DFT results

formula, symmetry, case, method, remark, result, measured
tetragonal ordered In₀.₂₅Ga₀.₅Al₀.₂₅P, P4̄2m, (001) plane strained biaxially by +1%, GGA-PBEsol, -, volume per atom 21.6 Å^3/atom, -
monoclinic ordered Zr₀.₅Ti₀.₅V₅, C2/m, -, LDA, doubtful: it includes the strain energy of another functional's geometry, E_form 0.12 eV per atom, -
tetragonal Hg₃S₂Se, P4̄m2, -, r²SCAN, without LO-TO splitting, top zone-centre optical mode 261 cm-1, -
tetragonal Hf₂Sn₂O (hafnium tin oxide), P4/mmm, -, LAK, -, N(E) within ~0.2 eV of EF 0.349 states/eV per atom, -
rock-salt PbSe, Fm-3m, -2.4% biaxial strain in the (110) plane, GFN1-xTB (tight binding), -, volume per atom 25.2 Å^3/atom, "unstrained PbSe (Fm-3m): volume = 28.45 Å³/atom (120 K, diffraction)"
tetragonal Cr-Au compound CrAu₅, P4/mmm, -, r2SCAN+rVV10, not the ground state; doubtful: it includes the strain energy of another functional's geometry, E_form 0.01 eV per atom, -
rhombohedral PbRhF₆ (lead rhodium fluoride), R3̄, -, vdW-DF-cx, doubtful: it includes the strain energy of another functional's geometry, E_form -1.96 eV per atom, -
InAl3Sb4, R3m, on the lattice of GaAl3Sb4, r²SCAN, -, avg. NN distance rNN 2.645 angstrom; mean distance d_avg of the 4 nearest atoms from the In site 2.744 angstrom, -
SnTe3, P4/mmm, -, GGA-PBEsol, -, volume per atom 31.2 Å^3/atom, -
ScZrCdZn, P4mm, -, MACE-MPA-0 (machine-learned potential), -, volume per atom 20.3 Å^3/atom, -
hexagonal ZrO, P-62m, -, TM, -, N(E) within ~0.2 eV of EF 0.033 states/eV per atom, -
tetragonal ordered Ba₃In₀.₅Ga₀.₅O₅, I4̄2m, -, GGA-PBEsol, -, E_form -2.25 eV per atom, -
fluorite-type mercuric fluoride, -, -, PET-MAD-S 1.6 (machine-learned potential), -, volume per atom 14.2 Å^3/atom, volume = 14.17 Å³/atom (diffraction)
orthorhombic Zn₇Se₆Te, Imm2, -, PBEsol+D3(BJ), -, conduction-band effective mass 0.09 mₑ, -
Rb2Zn2OSe2, C2/m, +2% uniaxial strain along [100], r²SCAN, -, lowest zone-centre optic mode frequency (negative when imaginary) 68.61 cm-1; average ε∞ 4.363; zero-frequency electronic refractive index (directional average) 2.089, -
tetragonal HfTa₃Ga₄Sb₄ (hafnium tantalum gallium antimonide), I4mm, -, r²SCAN, -, N(E) within ~0.4 eV of EF 0.485 states/eV per atom, -